r2SCAN run on wurtzite zinc telluride (space group P63mc) finished: mean atomic volume = 28.6 Å³ per atom; vs expt.: volume = 27.59 Å³/atom (diffraction)
BLYP run on BaMg (space group P4/mmm) finished: mean atomic volume = 42.1 Å³ per atom
r2SCAN run on Bi1 Cu1 Pb1 (space group F-43m) finished: mean atomic volume = 25.7 Å³ per atom
r2SCAN run on Al6 Hf1 Ti1 (space group P-6m2) finished: mean atomic volume = 16.3 Å³ per atom
PET-OMat-S+D3(BJ) (machine-learned potential) run on Mg2 O3 Zn1 (space group P-3m1) finished: mean atomic volume = 9.5 Å³ per atom
PBEsol run on Co3 Ta1 Ti4 (space group P4/mmm), uniaxially strained by +1.6% along [110] finished: mean atomic volume = 13.8 Å³ per atom
PET-OMAD-S (machine-learned potential) run on Cl4 Na2 Pb1 (space group Cmmm) finished: mean atomic volume = 27.1 Å³ per atom
LAK run on Ca1 F6 Sn1 (space group Fm-3m) finished: mean atomic volume = 18.8 Å³ per atom
PBEsol run on Ag3TlTiS4 (space group P-43m) finished: mean atomic volume = 24.6 Å³ per atom
r2SCANh run on Pb4SSe2Te (space group R3m) finished: mean atomic volume = 29.9 Å³ per atom
PET-MAD-S 1.6 (machine-learned potential) run on Al1 B4 N5 (space group I-4m2), P = 2.5 GPa finished: mean atomic volume = 6.6 Å³ per atom
r2SCAN run on In5Al2As5Bi2 (space group R3m) finished: mean atomic volume = 29.5 Å³ per atom
HISS run on Z phase (TaCrN) finished: mean atomic volume = 10.8 Å³ per atom
AM05 run on Li2AuIn (space group F-43m) finished: mean atomic volume = 16.9 Å³ per atom; vs expt.: volume = 16.90 Å³/atom (diffraction)
HSE06 run on Ca4Au4AsP3 (space group Imm2) finished: mean atomic volume = 21.3 Å³ per atom
SCAN+rVV10 run on Cu3 Ru1 (space group Pm-3m) finished: mean atomic volume = 11.9 Å³ per atom
MACE-MPA-0 (machine-learned potential) run on As5 B1 Ga4 (space group R3m), uniaxially strained by -1% along [11-20] finished: mean atomic volume = 21.7 Å³ per atom
r2SCAN+SOC run on Ga1 Pt2 Ti3 (space group P4/mmm) finished: mean atomic volume = 15.3 Å³ per atom
HSE06 run on In2BiSbS6 (space group Pmn21), -0.75% biaxial strain in the (100) plane finished: mean atomic volume = 24.5 Å³ per atom
r2SCAN run on SnCd2Te3 (space group Ama2) finished: mean atomic volume = 29.3 Å³ per atom
PET-OMat-S+D3(BJ) (machine-learned potential) run on Sn7GeAs8Se8 (space group P2), at 3 GPa finished: mean atomic volume = 25.4 Å³ per atom
r2SCAN+rVV10 run on Au1 Pd1 Zn1 (space group I4mm) finished: mean atomic volume = 15.0 Å³ per atom
HSE06 run on In3Ga2P3As2 (space group Imm2), +1% biaxial strain in the (001) plane finished: mean atomic volume = 24.8 Å³ per atom
r2SCAN run on Cu4 Fe1 S4 (space group I-42m), P = 4.5 GPa finished: mean atomic volume = 15.9 Å³ per atom